DFT results

IrNiSi in F-43m, No. 216 by PET-OMat-S (machine-learned potential) → V/N 14.3 Å3/atom
Co3In2Bi2 in C2/m, No. 12 by DFT (r2SCAN) → V/N 19.6 Å3/atom
PbSnO2 in R3m by DFT-PBE → V/N 19.0 Å3/atom
ordered ZnS0.5Se0.5 in R3m, No. 160 by DFT-PBE → V/N 21.8 Å3/atom
PtNiGeSi in P21/m, No. 11 by DFT-PBEsol → V/N 14.1 Å3/atom
ordered MgS0.25Se0.75 in Pm, No. 6, -3.6% uniaxial strain parallel to [001] by SevenNet-0 (machine-learned potential) → V/N 25.7 Å3/atom
ordered Mo0.5W0.5B4 in C2/m, No. 12, -1.2% uniaxial strain parallel to [001] by PET-MAD-S 1.6 (machine-learned potential) → V/N 8.4 Å3/atom
NbNiSi in F-43m, No. 216, under 1.5 GPa pressure by PET-OMAD-S (machine-learned potential) → V/N 14.6 Å3/atom
yttrium niobate in Cmmm, No. 65 by DFT-PBE → V/N 13.5 Å3/atom; vs observed: YNbO4 (C2/c): volume = 12.36 Å³/atom (diffraction)
NaBaBi in P-62m, +2.25% biaxial strain in the (0001) plane by SevenNet-0 (machine-learned potential) → V/N 39.4 Å3/atom; vs observed: unstrained NaBaBi (P-62m): volume = 36.16 Å³/atom (diffraction)
tetragonal thallium monosulfide in I4/mcm, No. 140 by DFT-PBEsol → V/N 25.3 Å3/atom; vs observed: volume = 25.76 Å³/atom (diffraction)
SrAu5 in P6/mmm by DFT (r2SCAN) → V/N 21.4 Å3/atom; vs observed: volume = 21.10 Å³/atom (diffraction)
cubic zinc sulfide, ε_biax = +2% in the (001) plane by Stillinger-Weber (force field) → V/N 20.0 Å3/atom; vs observed: unstrained ZnS (F-43m): volume = 19.09 Å³/atom (diffraction)
Ge2InNbO6 in Amm2, No. 38 by DFT-PBE → V/N 14.8 Å3/atom
CuGaSSe in P3m1, No. 156 by PBE+D3(BJ) → V/N 21.2 Å3/atom
TiNiCu in I4mm, No. 107 by EAM (force field) (remark: doubtful: it relaxed to a cell whose proportions differ from the given one's by over 8%) → V/N 13.5 Å3/atom
Nd2Co7C3 in P6/mmm, No. 191 by DFT-PBE → V/N 11.6 Å3/atom
ScRuFe2O6 in R3, No. 146 by PET-OMat-S (machine-learned potential) → V/N 11.0 Å3/atom
strontium zinc oxide in P4/mmm, No. 123 by DFT-PBE → V/N 14.3 Å3/atom; vs observed: SrZnO2 (Pnma): volume = 13.90 Å³/atom (diffraction)
Ti4CrN5 in R-3m, No. 166, under 6 GPa pressure by MACE-MPA-0 (machine-learned potential) → V/N 9.1 Å3/atom
TlBiTe2 in R-3m by DFT-PBE → V/N 36.3 Å3/atom
ordered Hf0.5Zr0.5Si2 in Amm2, No. 38 by DFT-PBE → V/N 16.6 Å3/atom
ordered Si0.125Ge0.875 in P-43m, No. 215, ε_biax = -1.5% in the (001) plane by Tersoff (force field) → V/N 21.8 Å3/atom
TiSi2O6 in C2, No. 5 by DFT-PBEsol → V/N 14.7 Å3/atom